ZnAs<sub>2</sub> (#141) by r2SCAN+rVV10 → rigidity modulus 27 GPa, elastic modulus 71 GPa
ThCr2Si2-type LaIr<sub>2</sub>Si<sub>2</sub>, temperature: 2300, phases: both by r²SCAN (remark: with its light atoms made heavier) → mean atomic diffusivity D in the liquid phase (AIMD, 2300 K) 2.8 10⁻⁵ cm²/s
MgZrN2 (I41/amd) by r²SCAN → mean linear thermal expansion coefficient at 300 K within the full quasi-harmonic approximation (r2SCAN) 10.0 ppm/K, degree of cancellation of the positive thermal expansivity contribution by negative-γ phonon modes at T = 300 K (r2SCAN meta-GGA) 0.00 %, minimum principal CTE α<sub>min</sub> at 300 K (r2SCAN) 7.6 ppm/K, largest principal thermal expansion coefficient at 300 K calculated with r2SCAN 13.3 ppm/K
Li5Mn3Ti2O10 (P-1) by r2SCAN+U → mean atomic volume 9.5 A^3/atom
Ti4Cr2Ge5 (Ibam), (001) surface, no spin by PBEsol → work function 4.22 eV
Mn<sub>3</sub>WO<sub>6</sub> (#148) by r2SCAN+U+rVV10 → mean atomic volume 11.9 A^3/atom [measured: volume = 11.96 Å³/atom (diffraction)]
MnNb2O6 (Pbcn), double counting: fixed, bands: r2scan, kelvin: 600 by r2SCAN+DMFT at 600 K with a fixed double counting → minimum of the magnetic-ion character at the VBM and at the CBM (DMFT, 0 if gapless or if the gap is set by a wide band) 1 %
hexagonal La<sub>2</sub>O<sub>3</sub> by r2SCAN+rVV10 → formation energy per atom -3.74 eV/atom [measured: formation enthalpy = -1792 kJ/mol (powder, 298.15 K, assessed combustion and solution calorimetry)]
LiCo<sub>5</sub>S<sub>8</sub> (#216) by r²SCAN → magnetic moment 0.14 μB per atom
Sm2Ir3Ge5 (Ibam), (021) surface by r²SCAN → work function 4.19 eV
Mn<sub>2</sub>AsO<sub>2</sub>(PO<sub>4</sub>) (#62) by r2SCAN+U → calculated density 4.03 g/cm³, formation energy with respect to competing phases 55 meV/atom
monoclinic Cu<sub>2</sub>SiS<sub>3</sub> by the RPA on a reaction (on r2SCAN's orbitals, with some energies from r2SCAN) (remark: with the correction of another form of a product) → RPA reaction energy for release of solid S 1.08 eV per S atom